Computed values

rhombohedral ordered NiHf$_{0.5}$Ti$_{0.5}$O$_{3}$ (R3) ((0001)-plane biaxial strain: -1.6%) was studied in PBEsol, where its magnetization M equals 0.4 μ_B/atom.

tetragonal gadolinium cuprate (Gd$_{2}$CuO$_{4}$) (I4/mmm) (uniaxial [110] strain of -1.5%, laterally clamped) was studied in PBEsol, where its magnetization M equals 2.0 μ_B/atom.

Within r2SCAN, tetragonal Cu$_{4}$GaAsO$_{8}$ (I$\bar{4}$m2) is found to have a magnetization M of 0.3 μ_B/atom.

Sr2MnO4 (I4/mmm) was studied in r2SCAN+rVV10, where its magnetization M equals 0.0 μ_B/atom.

Within PBE+U, triclinic Bi$_{2}$Ti$_{2}$V$_{2}$O$_{11}$ (P1) is found to have a magnetization M of 0.1 μ_B/atom.

Within PBEsol, huebnerite manganese tungstate (alternating spin-up and spin-down (100) planes) is found to have a magnetization M of 0.0 μ_B/atom.

Within PBEsol, CrNbN2 (R-3m) is found to have a magnetization M of 0.5 μ_B/atom.

orthorhombic FePt$_{3}$Ni$_{2}$ (Pmmm) ((001)-plane biaxial strain: +1%) was studied in PBE (remark: doubtful), where its magnetization M equals 0.9 μ_B/atom.

orthorhombic Cd$_{4}$Ni$_{2}$O$_{7}$ (Cmce) was studied in r2SCAN, where its magnetization M equals 0.2 μ_B/atom.

orthorhombic FeNiB (Fmmm) was studied in SCAN, where its magnetization M equals 0.8 μ_B/atom.

Within vdW-DF-cx, tetragonal Mn$_{2}$PCl (P4mm) (using the Mn$_{2}$AsCl cell parameters) (remark: doubtful: it relaxed to a cell whose proportions differ from the given one's by over 8%) is found to have a magnetization M of 0.0 μ_B/atom.

Ag2CoCrF7 (Imma) was studied in r2SCAN, where its magnetization M equals 0.5 μ_B/atom.

Heusler ZrCo$_{2}$Sn was studied in r2SCAN, where its magnetization M equals 0.5 μ_B/atom. In the lab, it shows a saturation moment per atom of 0.378 μB (at 4.2 or 5 K).

Within PBEsol, orthorhombic IrCo$_{3}$ (Cmmm) ((001) biaxial strain, ε$_{∥}$ = +3%, ε$_{⊥}$ = 0) is found to have a magnetization M of 1.3 μ_B/atom.

Within LDA, tetragonal CeRuPO (P4/nmm) (under 20 GPa) is found to have a magnetization M of 0.0 μ_B/atom. In the lab, CeRuPO (tetragonal ZrCuSiAs type, P4/nmm) at ambient pressure shows a saturation moment per atom of 0.3 μB (single crystal, in a saturating field, in the basal plane, magnetization).

trigonal W$_{3}$VS$_{7}$Se (P3m1) was studied in PBE+D3(BJ), where its magnetization M equals 0.1 μ_B/atom.

trigonal GeReSe$_{4}$ (P3m1) (under 0.5 GPa) was studied in rev-vdW-DF2, where its magnetization M equals 0.1 μ_B/atom.

Within SCAN, hexagonal barium manganite (BaMnO$_{3}$) (P6$_{3}$mc) is found to have a magnetization M of 0.6 μ_B/atom.

rhombohedral Ca$_{7}$MnIr$_{2}$O$_{12}$ (R32) was studied in r2SCAN, where its magnetization M equals 0.3 μ_B/atom.

NbFeCaSrO₆ (No. 216) was studied in revPBE, where its magnetization M equals 0.1 μ_B/atom.

monoclinic RuIrCo$_{2}$ (C2/m) was studied in r2SCAN, where its magnetization M equals 1.3 μ_B/atom.

orthorhombic MnFePtNi$_{5}$ (Pmm2) was studied in PBE, where its magnetization M equals 1.2 μ_B/atom.

Within PBEsol, Ba2FeMoO6 (I4/mmm) is found to have a magnetization M of 0.4 μ_B/atom. Measurements on Ba2FeMoO6 (Fm-3m) find a saturation moment per atom of 0.37 μB (polycrystal, 8 K, SQUID magnetometry).

Within PBEsol, hexagonal close-packed nickel is found to have a magnetization M of 0.6 μ_B/atom. In the lab, Ni (fcc, Fm-3m) shows a saturation moment per atom of 0.6 μB.